DFT results

Calculations on CuI (P3m1) with r2SCAN+D3(BJ) yield an a of 4.097 Å, a c-axis length of 21.53 Å, a calculated density of 6.061 g/cm³, a mean nearest-neighbor separation of 2.577 Å, a minimum distance from I to its nearest neighbors of 2.575 Å and a longest I–X distance (X = first-shell neighbor) of 2.668 Å. When CuI (zincblende, F-43m) is measured, the density is 5.65 g/cm³. Calculations on Tl (P63/mmc) (-1% biaxial strain in the (0001) plane) with PW91 (remark: doubtful) yield a strain energy per atom of 1.264 meV per atom. Calculations on the potassium tantalum niobium oxide K2TaNbO6 (Pm) (+4.5% [001] uniaxial strain) with GGA-PBEsol yield a longest O–X distance (X = first-shell neighbor) of 2.321 Å and a ⟨ε_⊥⟩ of -0.951 %. Calculations on the niobium molybdenum oxide NbMoO5 (Amm2) (8 GPa) with HSEsol yield a highest spin magnetic moment among all atomic sites of 0.362 μB. With GFN1-xTB (tight binding), we obtain for zinc-blende InP (F-43m) (remark: without LO-TO splitting) a highest Γ-point phonon frequency of 333 cm^-1. Experiment gives it a highest zone-centre phonon of 302 cm⁻¹ (zinc blende, confocal micro-Raman). Calculations on RuAl2 intermetallic (I4/mmm) (-0.5% biaxial strain parallel to (001)) with GGA-PBEsol yield a V/N of 13.7 Å³/atom. Calculations on As3Sb (Pm) (+0.8% [001] uniaxial strain) with GGA-PBEsol yield an a of 4.151 Å, a lattice parameter b of 3.924 Å, a c-axis length of 5.784 Å, a calculated density of 6.132 g/cm³, a mean nearest-neighbor separation of 2.583 Å and a minimum distance from Sb to its nearest neighbors of 2.716 Å. Calculations on Rh2O3(II)-type Ga2O3 (-1.2% biaxial strain parallel to (001)) with SevenNet-0 (machine-learned potential) yield a strain energy per atom of 3.311 meV per atom and a direction-averaged in-plane stress σ_ip (positive for tension) of -4.596 GPa. Calculations on CoAgGa (P3m1) (spins alternating (10-10) planes) with vdW-DF-cx yield a magnetic moment per atom of 0.00 μB/atom. Calculations on NaYO2 (I41/amd) with GGA-PBE (remark: doubtful) yield a lowest q = 0 optical phonon frequency ν_opt (minus sign if imaginary) of 69.23 cm^-1. Calculations on trigonal As2Mg3 (-1% biaxial strain parallel to (10-10)) with GGA-PBEsol yield a hole effective mass (harmonic mean over directions) of 0.169 m0, a strain energy per atom of 1.224 meV per atom and a direction-averaged in-plane stress σ_ip (positive for tension) of -0.924 GPa. With MEAM (force field), we obtain for hexagonal close-packed Rh (-0.5% [0001] uniaxial strain) a V/N of 13.7 Å³/atom. As measured, unstrained Rh (Fm-3m) has a volume of 13.75 Å³/atom (diffraction). With GGA-PBE, we obtain for TaCo2 (Fd-3m) (on the lattice of TaRu2) a magnetic moment per atom of 0.78 μB/atom. Calculations on As5In8P3 (Pm) (Pm ordering, 46% unlike pairs) with r²SCAN yield a calculated density of 5.246 g/cm³, a mean nearest-neighbor separation of 2.590 Å, an a of 10.45 Å, a lattice parameter b of 4.265 Å, a c-axis length of 10.45 Å and a conventional-cell β of 109.5 deg. Calculations on the zirconium niobium nitride ZrNbN2 (P4/mmm) (+2.4% biaxial strain parallel to (001)) with GGA-PBE yield an out-of-plane strain ε_⊥ for the (001) orientation of -1.090 %. Calculations on the ruthenium cobalt silicide RuCo3Si4 (R3) (+4.5% biaxial strain parallel to (10-10)) with MACE-MPA-0 (machine-learned potential) yield a V/N of 12.1 Å³/atom. Calculations on the cobalt palladium nickel silicide CoPdNi2Si8 (Cm) with rev-vdW-DF2 yield a density of states within about 0.4 eV of the Fermi energy of 0.217 states/eV per atom. Calculations on the lithium iron niobium oxide LiFeNbO4 (Imma) (-1.2% [100] uniaxial strain) with DFT-LDA yield a magnetic moment per atom of 0.57 μB/atom. With GGA-PBEsol, we obtain for the scandium aluminum gallium nitride Sc2AlGaN4 (Cm) a static dielectric constant of 50.9. Calculations on CaMg7Sn4 (P-43m) with PET-OMAD-S+D3(BJ) (machine-learned potential) yield a V/N of 25.4 Å³/atom. With PET-MAD-S 1.6+D3(BJ) (machine-learned potential), we obtain for wurtzite ClCu a V/N of 18.8 Å³/atom. In experiments on it, the volume is 21.25 Å³/atom (diffraction). With HSE06@PBE, we obtain for the barium tin telluride BaSnTe2 (R-3m) (at the lattice parameters of BaHgTe2) a calculated bandgap energy of 1.58 eV. With MACE-MPA-0+D3(BJ) (machine-learned potential), we obtain for the scandium gallium aluminum oxide ScGaAl2O6 (R3) (remark: without LO-TO splitting) a highest Γ-point phonon frequency of 704 cm^-1. With HSE06@PBE, we obtain for a sheet of MoW3S2Se6 (remark: doubtful) an IP of 5.27 eV. Calculations on hexagonal Li3P (P63/mmc) (+1% biaxial strain in the (11-20) plane) with GGA-PBE yield an out-of-plane strain ε_⊥ for the (11-20) orientation of -0.292 %. Calculations on Ti8CN7 (Cmmm) with PET-OMat-S (machine-learned potential) yield an incompressibility of 274 GPa. With optB88-vdW, we obtain for the potassium gold bromide KAuBr2 (P-3m1) a lowest q = 0 optical phonon frequency ν_opt (minus sign if imaginary) of 29.66 cm^-1. With GGA-PBE, we obtain for the palladium iridium silicide PdIrSi (P-62m) a calculated density of 12.52 g/cm³, a mean nearest-neighbor separation of 2.431 Å, an a of 6.316 Å, a c-axis length of 3.762 Å and a ⟨d_NN⟩ (Ir site, 4-fold coordination) of 2.434 Å. Calculations on Sc2V3Sn intermetallic (P63/mmc) with GGA-PBE yield a ΔE_f of -0.10 eV/atom. Calculations on 2H-AlCuO2 (P63/mmc) (-1.2% biaxial strain parallel to (0001)) with rigid-ion Morse (force field) yield a strain energy per atom of 3.561 meV per atom and a direction-averaged in-plane stress σ_ip (positive for tension) of -4.949 GPa. Calculations on GeO4Sn (Cmmm) (5 GPa) with SevenNet-l3i5 (machine-learned potential) (remark: without LO-TO splitting) yield a highest Γ-point phonon frequency of 781 cm^-1. With PBE+U, we obtain for K2NiF4-type O4SnSr2 (I4/mmm) a calculated bandgap energy of 2.91 eV. When O4SnSr2 (Cmce) is measured, the optical gap is 4.6 eV (roughly, at an unstated temperature, by optical absorption).